Calculated properties

| crystal | space group | theory | result | measured |
|---|---|---|---|---|
| Cr2Lu2O7 | C2/m, No. 12 | r2SCAN+U | net moment 0.00 μB per atom | - |
| MnLi2N2H2 | Ima2, No. 46 | r2SCAN+rVV10 | net moment 0.00 μB per atom | - |
| rhombohedral ZrPbO3 | R3c, No. 161 | an optimally tuned hybrid with spin-orbit coupling | theoretical band gap 4.00 eV | - |
| BaPdSc2Se6 | C2/m | hybrid DFT (HSE06) | theoretical least direct gap 0.69 eV | - |
| AlBeB | P-3m1, No. 164 | DFT (r2SCAN) | volume 10.2 Å³ per atom | - |
| SnRb | C2/c, No. 15 | DFT-PBE | density 3.72 g/cm³; energy above competing phases 6 meV/atom; cohesive energy 2.26 eV/atom | - |
| Pt2Te3 | R-3m, No. 166 | optB86b-vdW | energy of formation -0.31 eV per atom | - |
| Pa3Sn4 | I-43d | DFT-PBEsol | energy of formation -0.11 eV per atom | - |
| La5Cr3Tc3O18 | P3 | DFT (r2SCAN) | largest atomic moment 2.27 μB; magnetisation 0.00 T; lead of parallel spins over the best other order -155 meV per magnetic atom | - |
| PbAg4BaS4 | P-3m1, No. 164 | hybrid DFT (HSE06) | volume 23.3 Å³ per atom | - |
| NbB3 | P6/mmm, No. 191 | DFT (r2SCAN) | shear modulus 196 GPa; Young's modulus 464 GPa | - |
| β-MnO2 | P42/mnm, No. 136 | DFT (r2SCAN) | share of O p in the valence edge 73 % | - |
| CuK2P2O7 | P-421m, No. 113 | r2SCAN+rVV10 | volume 14.6 Å³ per atom | volume 14.76 Å³/atom (100 K, diffraction) |
| LaCs2Cl6 | Fm-3m, No. 225 | r2SCAN+U | energy of formation -2.11 eV per atom | - |
| Al2MgTh | Cmcm, No. 63 | the learned potential PET-MAD, at its own relaxed structure and not DFT's | volume in a learned potential, at its own relaxed structure 22.83 Å³ per atom; formation energy in a learned potential, at its own relaxed structures -0.244 eV per atom; energy above rivals in a learned potential, at its own relaxed structures 100 meV per atom | - |
| Mg(OH)Cl | R3m | hybrid DFT (HSE06) | theoretical band gap 5.80 eV | - |
| Mo2Cs3I9 | R3m, No. 160 | r2SCAN+rVV10 | density 4.99 g/cm³; cohesive energy 2.96 eV/atom | - |
| Mo2IBrCl4 | Amm2 | r2SCAN+U+rVV10 | energy of formation -1.06 eV per atom | - |
| RuFe4KO8 | P-31m, No. 162 | r2SCAN+U | volume 12.3 Å³ per atom | - |
| GeSbI2 | P-3m1 | r2SCAN+rVV10 | energy of formation -0.21 eV per atom | - |
| NaGaH3 | P21/c | DFT (r2SCAN) | theoretical band gap 3.90 eV | - |
| MnCs2I4 | I-42m, No. 121 | a learned potential, on a structure that the potential relaxed and DFT didn't | volume by a learned potential, on a structure that it relaxed and DFT didn't 46.06 Å³ per atom | - |
| Na3BS3 | Cc | DFT-PBE | bulk modulus 15 GPa | - |
| Li2Mn2(SO4)3 | Fmm2 | r2SCAN+U | energy of formation -1.94 eV per atom | - |
| CoNiSe2 | P-4m2, No. 115 | DFT (r2SCAN) | net moment 0.00 μB per atom | - |
| Ra2LaReO6 | Fm-3m | hybrid DFT (HSE06) | volume 16.3 Å³ per atom | - |
| AlGaPd | F-43m, No. 216 | DFT (r2SCAN) | energy of formation -0.54 eV per atom | - |
| CdMnI4 | C2/m | r2SCAN+rVV10 | energy of formation -0.76 eV per atom | - |
| PaCsSe3 | P63/mmc, No. 194 | hybrid DFT (HSE06) | theoretical band gap 1.42 eV | - |
| Nb2RuB2 | P4/mnc | DFT-PBE | theoretical band gap 0.00 eV | - |
| Cs2TlSb3 | P63/mmc | DFT-PBEsol | energy of formation -0.32 eV per atom | - |
| CaC2O4F2 | Fdd2 | DFT-PBE | volume 14.9 Å³ per atom | - |